Computed values

At the PBE level, Cs2Cu2Cl3I3 (space group Cm) shows a volume of 36.2 Å³/atom.
At the PBEsol level, β-beryllia ((001) plane strained biaxially by +2%) shows a computed band gap of 6.81 eV. In the lab, unstrained BeO (P63mc) shows a band gap of 10.4 eV.
At the PBE level, SnGe2S3 (space group I4/mmm) shows a density of 4.547 g/cm³, a mean distance to the nearest neighbour of 2.643 Å, a lattice constant a of 3.954 Å, a lattice constant c of 16.83 Å and a mean distance from the S site to its 6 nearest neighbours of 2.799 Å.
According to rSCAN, melilite-type Sr2MgGe2O7 (under uniaxial strain of +1% in the [001] direction) (remark: doubtful) has a hole mass (harmonic mean over directions) of 6.219 m_e.
According to PBE, SrPbTi2O6 (space group Pmn21) has a volume of 12.3 Å³/atom.
At the LAK level, MoCrO6 (space group Amm2) ((001) plane strained biaxially by -1.5%) shows an electron effective mass of 1.07 m_e.
At the PBE level, Pb2HfNbO6 (space group P4/mmm) shows a density of states within about 0.2 eV of the Fermi level of 0.366 states/eV per atom.
According to PBEsol, Te2GeO6 (space group P21/c) has a shortest distance from Ge to its first shell of neighbours of 1.890 Å and a longest distance from Ge to its first shell of neighbours of 1.906 Å.
According to PET-OMAD-S (machine-learned potential), InGaAlP3 (space group P3m1) (under uniaxial strain of -1.5% in the [1-100] direction) (remark: without LO-TO splitting) has a highest zone-center phonon of 428 cm-1.
According to PBEsol, stannite CZGS (space group I-42m) has an electron effective mass of 0.10 m_e.
According to PBE, a sheet of CdMgCl4 (+1.6% biaxial strain in its plane) has an electron affinity of 3.89 eV.
According to PBE+U, MnSnAs2O8 (space group C2/c) has a volume of 14.3 Å³/atom.
At the PBE level, PbSn4Se5 (space group I4/mmm) shows a volume of 28.5 Å³/atom.
According to PET-OMAD-S (machine-learned potential), In3NPAs (space group P3m1) has an elastic constant C44 of 23.93 GPa, a Poisson's ratio (Hill average) of 0.330, a Vickers hardness (empirical estimate) of 4.149 GPa, a longitudinal speed of sound in a polycrystal of 4.375 km/s, a transverse speed of sound in a polycrystal of 2.205 km/s and an elastic Debye temperature of 259.8 K.
According to r2SCAN, TiNb (space group Pm-3m) has a density of states at the Fermi level of 2.046 states/eV per atom and an energy relative to the Pmmn structure of 4.62 meV/atom.
At the PBE level, Sc3SnC (space group Pm-3m) shows a volume of 18.7 Å³/atom.
At the PBEsol level, a sheet of Mo2SSe3 (remark: doubtful) shows an ionization potential of 5.32 eV.
At the mBJ level, Pb2HgSe3 (space group P-3m1) (at p = 6 GPa) shows a computed band gap of 0.40 eV.
At the HSE06 level, Sr2TiSnO6 (space group I4/m) (uniaxially strained by +3% along [001], zero transverse strain) shows a computed smallest direct gap of 4.132 eV.
According to optB88-vdW, Ga2TiO5 (space group C2/c) (+1.6% uniaxial strain along [010]) has a volume of 10.6 Å³/atom.
According to vdW-DF-C09, WMoSSe3 (space group P3m1) (+1.5% biaxial strain in the (0001) plane) has a hole mass (harmonic mean over directions) of 0.756 m_e.
According to revPBE, MnPtCu (space group P3m1) (remark: not the ground state) has a magnetic moment of 1.24 μB/atom.
At the LDA level, gallium(II) selenide (space group C2/m) (remark: doubtful: it relaxed to a cell whose proportions differ from the given one's by over 8%; without LO-TO splitting) shows a highest zone-center phonon of 302 cm-1. When GaSe (hexagonal layered, epsilon or beta polytype, P-6m2) is measured, the highest zone-centre phonon is 308.5 cm⁻¹ (single crystal, Raman scattering).
According to rev-vdW-DF2, SnMgSTe (space group R3m) has a volume of 25.5 Å³/atom.